PBEsol gives calcium dicarbide-I (space group I4/mmm) (+1.5% [110] uniaxial strain, lateral dimensions fixed) a computed smallest direct gap of 2.181 eV.
PBEsol predicts that perovskite potassium metatantalate (biaxially strained by -2.4% in the (001) plane) has a computed smallest direct gap of 2.715 eV. In experiments on unstrained KTaO3 (Pm-3m), the smallest direct gap is 4.35 eV (single crystal, spectroscopic ellipsometry).